DFT results

According to vdW-DF3-opt2, La3GeS2 (space group C2/c) has a calculated energy gap of 0.00 eV.
At the DFT (PBEsol) level, InAl5As3P3 (space group P3m1) shows an effective mass of electrons of 0.33 m0.
According to hybrid DFT (HSE06), wolframite NiWO4 (+3% [010] uniaxial strain) has a distance from O to its farthest first-shell neighbor of 2.137 Å and an average transverse strain of -0.905 %.
At the MACE-MPA-0 (machine-learned potential) level, thortveitite-type In2Ge2O7 (space group C2/m) (-3.6% biaxial strain in the (100) plane) shows a V/N of 13.0 A^3/atom. Experimentally, unstrained In2Ge2O7 (C2/m) has a volume of 12.73 Å³/atom (300 K, diffraction).
At the HISS level, Ru3As (space group Pm-3n) (on the lattice of Fe3As) shows a calculated energy gap of 0.00 eV.
At the RPA@r2SCAN level, Ta2W3Ru4 (space group P-3m1) (remark: doubtful: it includes the strain energy of another functional's geometry) shows an E_form of 0.03 eV per atom.
At the DFT (PBEsol) level, Cs2Zn2BiP (space group P-6m2) shows a V/N of 32.9 A^3/atom.
According to AM05, Sn2BO3Br (space group P321) (remark: doubtful) has an effective mass of electrons of 0.95 m0.
According to hybrid DFT (HSE06), MgCdZn4O6 (space group P3) (remark: doubtful: it includes the strain energy of another functional's geometry) has an E_form of -1.66 eV per atom.
According to DFT (r2SCAN), Pb2HgS2Cl2 (space group C2/m) (+1% biaxial strain in the (001) plane) (remark: doubtful) has a hole conductivity effective mass (directional harmonic mean) of 2.570 m0.
According to r2SCAN+D3(BJ), C8H24Ga2N2 (space group P2_1/c) has a V/N of 8.8 A^3/atom.
At the PET-OMat-S (machine-learned potential) level, Fe2Ru2Pt4Ni5 (space group Cm) shows a lowest ω_opt(Γ) (< 0 if imaginary) of 84.28 1/cm.
At the PET-OMat-S (machine-learned potential) level, Mg2Sc2Li (space group I4/mmm) shows an elastic stiffness constant C44 of 40.15 GPa, a ν_H of 0.256, a polycrystalline longitudinal sound velocity of 5.670 km s⁻¹, a polycrystalline shear wave velocity of 3.245 km s⁻¹ and a θ_D from elastic constants of 381.3 K.
According to WC, B2 MnPd (space group Pm-3m) (remark: not the ground state) has a density of states within about 0.2 eV of the Fermi energy of 0.581 states/eV per atom, a DOS spin polarization near E_F of -54.56 % and a largest local spin magnetic moment μ_spin of 3.780 μB. In experiments on MnPd (CuAuI type, P4/mmm), the ordered moment is 4.4 μB (for Mn, 298 K, neutron diffraction).
According to DFT-LDA, a sheet of HfZrTaS6 has an E_vac − E_F of 5.52 eV.
At the DFT (PBEsol) level, RhCo2Ni (space group Pmm2) shows a B_0 of 239 GPa.
At the DFT (PBEsol) level, Sc3HfAg4 (space group I4/mmm) (I4/mmm chemical order, 50% hetero-pairs) shows a density of states within about 0.4 eV of the Fermi energy of 1.072 states/eV per atom, a Hill shear modulus of 32.08 GPa, a Hill-averaged Young's modulus of 86.96 GPa, a highest Gamma-point phonon wavenumber of the calculated cell of 221.3 1/cm, an energy relative to the ordered P4/mmm structure of 5.892 meV atom⁻¹ and a ν_H of 0.355.
According to DFT (PBEsol), LaPb (space group I4_1/amd) has a density of states within about 0.2 eV of the Fermi energy of 0.718 states/eV per atom and an avg. Fermi velocity v_F of 5.194 10⁵ m/s.
According to PET-OMat-S (machine-learned potential), CaMgCo4 (space group F-43m) (+1.5% [001] uniaxial strain) has an energy difference ΔE with respect to the unstrained lattice of 0.657 meV atom⁻¹ and a uniaxial stress (+ tensile, − compressive) of 0.960 GPa.
At the SevenNet-l3i5 (machine-learned potential) level, Ti5W4Al (space group P4/mmm) shows a V/N of 16.0 A^3/atom.
At the PET-OMat-S (machine-learned potential) level, Al2Pt3Cu2 (space group R3m) shows a V/N of 14.4 A^3/atom.
At the DFT (r2SCAN) level, Cd4HgSe5 (space group I-4) shows a hole conductivity effective mass (directional harmonic mean) of 0.169 m0.
At the DFT (r2SCAN) level, WFeNi6 (space group P4/mmm) shows a V/N of 11.2 A^3/atom.
At the hybrid DFT (HSE06) level, PbSnO3 (space group I4/mcm) shows an a-axis length of 5.707 Å, a c-axis length of 8.255 Å, a mass density of 9.237 g/cc, a mean distance to the closest neighbouring atom of 2.172 Å, a min. Pb–1NN distance of 2.631 Å and a distance from Pb to its farthest first-shell neighbor of 2.853 Å. When PbSnO3 (phase not stated) is measured, the density is 8.1 g/cm³.